{"formula": "SrCaSn2O6", "sg": "I-42m", "xc": "mBJ", "remark": "doubtful", "hole mass (harmonic mean over directions) [m_e]": 1.868}
{"formula": "Sb2Ge3O9", "case": "freestanding sheet, in-plane uniaxial ε = +0.5%, ⊥ shortest lattice translation", "xc": "DFT (LDA)", "electron affinity [eV]": 2.55}
{"formula": "Ga3AlN2As2", "sg": "Cm", "xc": "PET-MAD-S 1.6 (machine-learned potential)", "formation energy [eV/atom]": -0.31}
{"formula": "CoLaAsO", "sg": "P4/nmm", "case": "at a pressure of 4 GPa", "xc": "DFT (r2SCAN)", "net magnetic moment [μB/atom]": 0.14, "experiment": "CoLaAsO (P4/nmm) at ambient pressure: saturation moment per atom 0.115 μB (ceramic, magnetisation)"}
{"formula": "Fe3Ni2", "sg": "C2/m", "xc": "SevenNet-0 (machine-learned potential)", "bulk modulus [GPa]": 134, "experiment": "Fe0.60Ni0.40 (alloy, Fm-3m): bulk modulus 129 GPa (paramagnetic-state modulus)"}
{"formula": "lead aluminum hafnium oxide (PbAl2HfO6)", "sg": "Imm2", "xc": "DFT-PBE", "hole mass (harmonic mean over directions) [m_e]": 1.274}
{"formula": "cadmium mercury sulfide (CdHgS2)", "sg": "Pmm2", "case": "-3% (100) biaxial strain, out-of-plane dimension fixed", "xc": "Stillinger-Weber (force field)", "energy relative to the unstrained cell [meV/atom]": 22.39, "mean in-plane stress, positive in tension [GPa]": -5.055}
{"formula": "Ba2CaMoO6", "sg": "Fm-3m", "case": "-1.5% biaxial strain in the (001) plane", "xc": "SCAN", "mean electron effective mass [m_e]": 0.89}
{"formula": "Cu2SSe", "sg": "P3m1", "xc": "PBE+D3(BJ)", "density of states within about 0.4 eV of the Fermi level [states/eV per atom]": 0.348}
{"formula": "ZrSeTe", "sg": "P63mc", "xc": "DFT (LDA)", "remark": "doubtful", "density of states within about 0.2 eV of the Fermi level [states/eV per atom]": 0.279}
{"formula": "strontium aluminum silicide (SrAl2Si2)", "sg": "P-3m1", "xc": "PET-MAD-S 1.6 (machine-learned potential)", "formation energy [eV/atom]": -0.36}
{"formula": "hafnium vanadium chloride (HfVCl8)", "sg": "P2", "xc": "PET-OMat-S+D3(BJ) (machine-learned potential)", "lowest optical phonon at the zone centre (negative if imaginary) [cm⁻¹]": 41.36}
{"formula": "AlSb", "sg": "F-43m", "case": "-3.6% biaxial strain in the (001) plane, other dimensions held", "xc": "HSE06@PBE", "theoretical band gap [eV]": 1.56, "experiment": "unstrained AlSb (F-43m): band gap 1.63 eV (300 K, bulk)"}
{"formula": "intermetallic Mo6PtAl", "sg": "Pm-3", "xc": "SevenNet-0 (machine-learned potential)", "longitudinal speed of sound in a polycrystal [km/s]": 5.914, "transverse speed of sound in a polycrystal [km/s]": 2.845, "elastic Debye temperature [K]": 380.9}
{"formula": "CuAu-I ordered GaInAs2", "sg": "P-4m2", "xc": "PET-OMAD-S+D3(BJ) (machine-learned potential)", "elastic constant C44 [GPa]": 38.48, "Poisson's ratio (Hill average)": 0.303, "Vickers hardness (empirical estimate) [GPa]": 4.322, "longitudinal speed of sound in a polycrystal [km/s]": 4.236, "transverse speed of sound in a polycrystal [km/s]": 2.253, "elastic Debye temperature [K]": 257.6}
{"formula": "LaAgTi2O6", "sg": "P4/mmm", "xc": "DFT-PBE", "remark": "doubtful", "mean electron effective mass [m_e]": 0.65}